First-principles data

DFT-PBEsol run on ordered Mg0.5Cd0.5S0.5Se0.5 in R3m, no. 160 finished: GH = 38.97 GPa, polycrystalline Young's modulus (Hill) = 99.45 GPa, second-order elastic constant C11 = 127.9 GPa, second-order elastic constant C12 = 45.78 GPa, second-order elastic constant C13 = 48.86 GPa
PET-MAD-S 1.6 (machine-learned potential) run on GaAlAs2 in P3m1 finished: GH = 40.07 GPa, polycrystalline Young's modulus (Hill) = 100.3 GPa, second-order elastic constant C11 = 126.7 GPa, second-order elastic constant C12 = 44.73 GPa, second-order elastic constant C13 = 29.13 GPa, second-order elastic constant C33 = 146.7 GPa
PBE+D3 run on MgSnN2 in R3m finished: GH = 48.66 GPa, polycrystalline Young's modulus (Hill) = 127.1 GPa, second-order elastic constant C11 = 197.4 GPa, second-order elastic constant C12 = 80.04 GPa, second-order elastic constant C13 = 51.65 GPa, second-order elastic constant C33 = 220.5 GPa
PET-OMat-S (machine-learned potential) run on VSnS4 in Cmmm finished: GH = 33.33 GPa, polycrystalline Young's modulus (Hill) = 87.45 GPa, Poisson's ratio (Voigt–Reuss–Hill average) = 0.312, longitudinal acoustic velocity (polycrystalline average) = 5.574 km s⁻¹, shear sound speed (polycrystalline) = 2.915 km s⁻¹, Debye temperature derived from elastic moduli = 351.8 K
PET-OMat-S (machine-learned potential) run on Zr2TaCo3 in Cm, no. 8 finished: GH = 28.10 GPa, polycrystalline Young's modulus (Hill) = 79.30 GPa, Poisson's ratio (Voigt–Reuss–Hill average) = 0.411, longitudinal acoustic velocity (polycrystalline average) = 4.445 km s⁻¹, shear sound speed (polycrystalline) = 1.727 km s⁻¹, Debye temperature derived from elastic moduli = 232.0 K
PET-OMat-S (machine-learned potential) run on Al4PAs2Sb in Pmm2 finished: GH = 36.94 GPa, polycrystalline Young's modulus (Hill) = 93.11 GPa
EAM (force field) run on Fe2CoNi in Fm-3m, no. 225 finished: GH = 54.35 GPa, polycrystalline Young's modulus (Hill) = 146.2 GPa, second-order elastic constant C11 = 177.8 GPa, second-order elastic constant C12 = 146.3 GPa, second-order elastic constant C44 = 116.2 GPa, Poisson's ratio (Voigt–Reuss–Hill average) = 0.345
MACE-MPA-0 (machine-learned potential) run on MgHg2STe2 in P3m1 finished: GH = 14.57 GPa, polycrystalline Young's modulus (Hill) = 38.76 GPa, second-order elastic constant C11 = 61.65 GPa, second-order elastic constant C12 = 30.21 GPa, second-order elastic constant C13 = 22.91 GPa, second-order elastic constant C33 = 67.55 GPa
MACE-MPA-0 (machine-learned potential) run on Ni4TiSiO8 in F-43m, no. 216 finished: GH = 75.28 GPa, polycrystalline Young's modulus (Hill) = 197.3 GPa, second-order elastic constant C11 = 280.5 GPa, second-order elastic constant C12 = 120.5 GPa, second-order elastic constant C44 = 72.30 GPa, Poisson's ratio (Voigt–Reuss–Hill average) = 0.311
DFT-PBEsol run on TiSiO4 in F-43m, on the lattice of ZrSiO4 finished: GH = 33.11 GPa, polycrystalline Young's modulus (Hill) = 84.97 GPa, second-order elastic constant C11 = 97.94 GPa, second-order elastic constant C12 = 49.01 GPa, second-order elastic constant C44 = 40.55 GPa
GFN1-xTB (tight binding) run on Sn5Ge5Si2 in Cm, no. 8 finished: GH = 23.62 GPa, polycrystalline Young's modulus (Hill) = 63.26 GPa
GFN1-xTB (tight binding) run on ordered Sn0.375Ge0.375Si0.25 in P3m1, no. 156 finished: GH = 23.70 GPa, polycrystalline Young's modulus (Hill) = 63.30 GPa, second-order elastic constant C11 = 94.34 GPa, second-order elastic constant C12 = 48.24 GPa, second-order elastic constant C13 = 43.74 GPa, second-order elastic constant C33 = 119.5 GPa
PET-OMat-S+D3(BJ) (machine-learned potential) run on ordered Mg0.5Cd0.5SnAs2 in I-4, no. 82 finished: GH = 20.70 GPa, polycrystalline Young's modulus (Hill) = 54.69 GPa, second-order elastic constant C11 = 67.50 GPa, second-order elastic constant C12 = 43.22 GPa, second-order elastic constant C13 = 42.59 GPa, second-order elastic constant C33 = 67.05 GPa
PBEsol+D3 run on rock-salt ZnO finished: GH = 88.73 GPa, polycrystalline Young's modulus (Hill) = 232.7 GPa, relative total energy (P42/mnm phase taken as zero) = -34.75 meV atom⁻¹, Poisson's ratio (Voigt–Reuss–Hill average) = 0.311, longitudinal acoustic velocity (polycrystalline average) = 6.737 km s⁻¹ [experiment: ZnO (P63mc): Young's modulus = 127 GPa, Poisson's ratio = 0.345 (isotropic average of measured elastic constants), longitudinal speed of sound = 6.37 km/s (303 K); ZnO (wurtzite, P63mc): shear modulus = 46 GPa (single crystal, average computed from measured stiffnesses)]
PET-OMat-S (machine-learned potential) run on Pb5Ge7 in C2 (remark: doubtful: it relaxed to a cell whose proportions differ from the given one's by over 8%) finished: GH = 4.42 GPa, polycrystalline Young's modulus (Hill) = 12.77 GPa, Poisson's ratio (Voigt–Reuss–Hill average) = 0.446, longitudinal acoustic velocity (polycrystalline average) = 2.380 km s⁻¹, shear sound speed (polycrystalline) = 0.742 km s⁻¹, Debye temperature derived from elastic moduli = 84.26 K
optB88-vdW run on HfSe2 in Pa-3 finished: GH = 35.54 GPa, polycrystalline Young's modulus (Hill) = 94.12 GPa, energy relative to the 1T phase = 312.4 meV atom⁻¹
PET-OMat-S (machine-learned potential) run on Pd5CuSn2 in Pmm2, no. 25 finished: GH = 21.44 GPa, polycrystalline Young's modulus (Hill) = 61.28 GPa
SevenNet-0 (machine-learned potential) run on Na2NiAlF7 weberite finished: GH = 33.15 GPa, polycrystalline Young's modulus (Hill) = 83.69 GPa
PET-OMat-S (machine-learned potential) run on NbNiSi in F-43m, no. 216 finished: GH = 57.88 GPa, polycrystalline Young's modulus (Hill) = 156.9 GPa, second-order elastic constant C11 = 257.1 GPa, second-order elastic constant C12 = 143.7 GPa, second-order elastic constant C44 = 58.65 GPa, Poisson's ratio (Voigt–Reuss–Hill average) = 0.356
SevenNet-0 (machine-learned potential) run on B2 ScCu in Pm-3m finished: GH = 20.74 GPa, polycrystalline Young's modulus (Hill) = 58.05 GPa, second-order elastic constant C11 = 119.8 GPa, second-order elastic constant C12 = 84.36 GPa, second-order elastic constant C44 = 23.06 GPa, Poisson's ratio (Voigt–Reuss–Hill average) = 0.399
DFT-r2SCAN run on ordered Hg0.5Zn0.5Te in P6_3mc, no. 186 finished: GH = 17.99 GPa, polycrystalline Young's modulus (Hill) = 47.48 GPa, second-order elastic constant C11 = 67.42 GPa, second-order elastic constant C12 = 33.41 GPa, second-order elastic constant C13 = 27.87 GPa
DFT-PBEsol run on SnPbSSe in R3m, no. 160 finished: GH = 32.21 GPa, polycrystalline Young's modulus (Hill) = 81.38 GPa, second-order elastic constant C11 = 97.94 GPa, second-order elastic constant C12 = 29.32 GPa, second-order elastic constant C13 = 44.67 GPa, second-order elastic constant C33 = 82.64 GPa
SevenNet-l3i5 (machine-learned potential) run on Pb2SnNbO6 in P4/mmm, no. 123 finished: GH = 57.46 GPa, polycrystalline Young's modulus (Hill) = 151.1 GPa, second-order elastic constant C11 = 211.6 GPa, second-order elastic constant C12 = 115.1 GPa, second-order elastic constant C13 = 77.37 GPa, second-order elastic constant C33 = 257.6 GPa
PET-OMat-S (machine-learned potential) run on TiNi3 in Pm-3m, no. 221, in the TiPt3 lattice finished: GH = 37.82 GPa, polycrystalline Young's modulus (Hill) = 87.19 GPa, second-order elastic constant C11 = 85.41 GPa, second-order elastic constant C12 = 20.05 GPa, second-order elastic constant C44 = 41.70 GPa, Poisson's ratio (Voigt–Reuss–Hill average) = 0.153